| Crystal | Symmetry | Case | Method | Remark | Computed lowest direct bandgap [eV] | lab value |
|---|---|---|---|---|---|---|
| InAl$_2$P$_3$ | P3m1 | pressurized to 2 GPa | GW (G0W0@LDA) | - | 2.474 | - |
| Cd$_2$ZnS$_2$Se | P3m1 | shear strain of +4.5% between the [0001] and [1$\bar{1}$00] directions | HSE06@PBE | - | 1.421 | - |
| GaB$_4$P$_5$ | Cm | (001) biaxial strain, ε$_∥$ = +2.4%, ε$_⊥$ = 0 | HSE06@PBE | - | 1.452 | - |
| TlReS$_4$ | I4$_1$/amd | - | HSE06@PBE | - | 1.858 | - |
| cadmium metagermanate (CdGeO$_3$) | R$\bar{3}$c | - | HSE06@PBE | - | 2.692 | - |
| B1 potassium fluoride | - | - | HSE03 | - | 8.514 | band gap = 10.8 eV (rock salt, mostly low-temperature values) |
| In$_6$WO$_{12}$ | R$\bar{3}$ | (0001)-plane biaxial strain: +0.75% | PBEsol | - | 2.133 | - |
| CaAl2Si2-type BaCd$_2$As$_2$ | - | - | r2SCAN+D4 | - | 0.844 | band gap = 0.4 eV (CaAl2Si2-type trigonal, ceramic, four-probe electrical resistivity versus temperature) |
| chalcopyrite CuGaTe2 | I-42d | -0.75% uniaxial strain along [001] | optB86b-vdW | doubtful: the gap is so narrow that the bands may be crossed or inverted | 0.141 | unstrained CuGaTe2 (chalcopyrite, I-42d): band gap = 1.23 eV |
| Ga2Te2ClI | - | sheet, +3% biaxial strain in its plane | HSE03 | - | 2.359 | - |
| H2Hg2SiO5 | Imm2 | - | LDA | - | 1.011 | - |
| Sr$_3$O$_2$Se | P$\bar{3}$m1 | - | WC | - | 1.817 | - |
| Ge$_3$Si | P3m1 | shear strain of +3.6% between the [1$\bar{1}$00] and [0001] directions | PBEsol | doubtful: the gap is so narrow that the bands may be crossed or inverted | 0.091 | - |
| Si$_3$Ge$_2$Sn | P3m1 | (0001) biaxial strain, ε$_∥$ = +1%, ε$_⊥$ = 0 | WC | doubtful: the gap is so narrow that the bands may be crossed or inverted | 0.089 | - |
| ScIn$_2$GaO$_6$ | R3 | (0001)-plane biaxial strain: +2% | HSE06 | - | 3.630 | - |
| Be$_3$HgO$_4$ | I$\bar{4}$2m | - | HSE06 | - | 3.356 | - |
| carborundum (SiC) | P$\bar{6}$m2 | (0001)-plane biaxial strain: +1.2% | HSE06@PBE | - | 2.536 | unstrained SiC (cubic, F-43m): smallest direct gap = 6.0 eV (300 K) |
| Pb$_4$SOSeTe | Pm | - | HSE06@PBE | - | 1.366 | - |
| BaCaTi2O6 | P4/mmm | - | PBE | - | 1.891 | - |
| indium(II) sulfide (InS) | C2/m | - | HSE06 | - | 2.142 | InS (orthorhombic, Pnnm): smallest direct gap = 2.58 eV (single crystal, 10 K, optical absorption) |
| cubic zinc monosulfide | - | (001)-plane biaxial strain: +1.6% | GW (G0W0@PBE) | - | 3.196 | unstrained ZnS (zincblende, F-43m): band gap = 3.8 eV (direct) |
| Ba3WS6 | Fm-3m | at 1.5 GPa | PBE | doubtful: the gap is so narrow that the bands may be crossed or inverted | 0.148 | - |
| YN | P63/mmc | - | LDA | - | 0.872 | YN (Fm-3m): smallest direct gap = 1.45 eV (powder, optical absorption edge) |
| tetragonal perovskite lead(II) titanate | - | (001)-plane biaxial strain: -0.8% | HSE03 | - | 3.612 | - |